Calculated properties

crystal & space group & functional & calculated bandgap [eV] & experiment \\
\hline
SnSSe & Cm & LAK & 1.30 & SnSSe (alloy, P-3m1): band gap = 1.59 eV (nanostructure, diffuse reflectance) \\